{"compound": "Na2PdC2", "space_group": "No. 164", "method": "r2SCAN", "cell parameter a [angstrom]": 4.432, "c-axis length [angstrom]": 5.244, "ρ [g/cm^3]": 3.284, "avg. NN distance rNN [angstrom]": 1.946, "shortest interatomic distance d_min [angstrom]": 1.262, "lab value": "a = 4.464 Å (powder diffraction)"}
{"compound": "In2CO", "space_group": "No. 160", "system": "N_O, substituted fraction x = 1/7", "method": "PBE", "cell parameter a [angstrom]": 3.656, "c-axis length [angstrom]": 17.67, "average of the 4 shortest interatomic distances from the doping site [angstrom]": 2.211, "atomic volume change ΔΩ/Ω0 [%]": -0.509}